First-principles data

- hexagonal GdCu5: DFT-PBEsol density of states within about 0.2 eV of the Fermi level 0.605 states/eV per atom, spin polarisation near the Fermi level 3.66 %, largest spin moment on one atom 6.825 μB
- MgCd2ZnSe4 [Amm2], -3.6% uniaxial strain along [100]: DFT-PBEsol (remark: without LO-TO splitting) highest zone-center phonon frequency 295 cm⁻¹
- HfSiC2 [P6_3mc]: DFT-PBE mean electron effective mass 0.52 electron masses
- BaAl2ZrO6 [R32]: rigid-ion Morse (force field) (remark: without LO-TO splitting) highest zone-center phonon frequency 866 cm⁻¹
- gamma′-Pt3Al, +1.6% biaxial strain in the (001) plane, other dimensions held: AM05 calculated band gap 0.00 eV
- SnGeSi2O8 [Immm], +2% uniaxial strain along [100], other dimensions held: PBE0@PBE calculated band gap 4.93 eV
- Au3In3Sb2 [Pmm2]: DFT-PBE formation energy -0.06 eV per atom
- cadmium metasilicate [C2/m], at 6 GPa: DFT (LDA) calculated smallest direct gap 1.572 eV [expt.: CdSiO3 (P21/c) at ambient pressure: band gap = 5.1 eV (powder, 10 K, synchrotron UV-VUV luminescence excitation edge)]
- AgCu [P4/mmm]: DFT (LDA) (remark: without LO-TO splitting) highest zone-center phonon frequency 220 cm⁻¹
- stannite-type CuZn2InSe4: DFT (LDA) volume 22.7 Å³ per atom
- titanium tetrachloride [P2/c], on the lattice of ZrCl4: PBE+D3(BJ) mean distance to the nearest neighbour 2.270 Å, mean distance from the Ti site to its 6 nearest neighbours 2.385 Å
- orthorhombic tridymite (silica) [C222_1], +1% biaxial strain in the (001) plane: PET-MAD-S 1.6 (machine-learned potential) volume 15.1 Å³ per atom [expt.: unstrained SiO2 (C2221): volume = 15.08 Å³/atom (diffraction)]
- yttrium oxyorthogermanate [C2/c], +0.8% biaxial strain in the (001) plane: DFT-PBE volume 14.7 Å³ per atom [expt.: unstrained Y2GeO5 (C2/c): volume = 14.09 Å³/atom (300 K, diffraction)]
- Mg3SeTe2 [P3m1]: PET-OMAD-S (machine-learned potential) shear modulus (Hill average) 11.17 GPa, Young's modulus (Hill average) 30.45 GPa, elastic constant C11 55.94 GPa, elastic constant C12 30.61 GPa, elastic constant C13 25.64 GPa, elastic constant C33 58.85 GPa
- rock-salt cadmium telluride: DFT-PBEsol (remark: doubtful) volume 26.8 Å³ per atom [expt.: CdTe (F-43m): volume = 34.01 Å³/atom (diffraction)]
- WRe3O12 [Pmm2], +1.6% uniaxial strain along [100]: rVV10 (remark: doubtful) density of states within about 0.4 eV of the Fermi level 0.347 states/eV per atom
- h-boron nitride, -0.5% biaxial strain in the (0001) plane: DFT (LDA) energy relative to the unstrained cell 1.562 meV/atom, mean in-plane stress, positive in tension -5.791 GPa
- K2NiO2 [I4/mmm]: DFT-HSE06 largest spin moment on one atom 1.409 μB
- ordered Cd0.25Zn0.75Se [Pm]: DFT-PBEsol lattice constant a 6.658 Å, lattice constant b 4.043 Å, lattice constant c 7.040 Å, density 5.472 g/cm³, mean distance to the nearest neighbour 2.458 Å, β of the conventional cell 90.06 °
- Al3NAs2 [I-4m2]: DFT-PBE bulk modulus 89 GPa
- Cu2Mn3NbO8 [P6_3mc]: DFT-r2SCAN largest spin moment on one atom 4.000 μB
- SnGe3Si2N8 [Pm]: MACE-MPA-0 (machine-learned potential) elastic Debye temperature 537.2 K
- Cu2SnGeO6 [R3]: SevenNet-l3i5+D3(BJ) (machine-learned potential) bulk modulus 191 GPa
- Ti4AlN3 [P63/mmc], +1.6% biaxial strain in the (0001) plane: GFN1-xTB (tight binding) energy relative to the unstrained cell 5.885 meV/atom, mean in-plane stress, positive in tension 5.463 GPa
- Al2NP [R3m], +1.6% uniaxial strain along [1-100]: DFT-HSE06 calculated smallest direct gap 0.224 eV
- monoclinic sodium hydroxide, -3% uniaxial strain along [100]: DFT-PBE (remark: doubtful) lattice constant c 6.021 Å
- MoWO6 [P4/mmm], +0.5% biaxial strain in the (001) plane: HSE06@PBE calculated smallest direct gap 1.769 eV
- Mg2Zn4S3Te3 [P3m1]: PET-OMat-S (machine-learned potential) elastic constant C44 14.28 GPa, Poisson's ratio (Hill average) 0.320, longitudinal speed of sound in a polycrystal 4.212 km/s, transverse speed of sound in a polycrystal 2.168 km/s, elastic Debye temperature 244.4 K
- CoPd2Au2Cu [Pm], -2% biaxial strain in the (001) plane: PET-OMat-S (machine-learned potential) energy relative to the unstrained cell 9.749 meV/atom, mean in-plane stress, positive in tension -5.491 GPa
- ScZnTlC2 [P-4m2], at 5 GPa: DFT-PBE (remark: doubtful) density of states within about 0.2 eV of the Fermi level 0.163 states/eV per atom
- Li5NCl2 [R-3m]: HSEsol calculated band gap 3.00 eV
- LiCa4GaAs4 [Cm]: revPBE hole mass (harmonic mean over directions) 0.294 m_e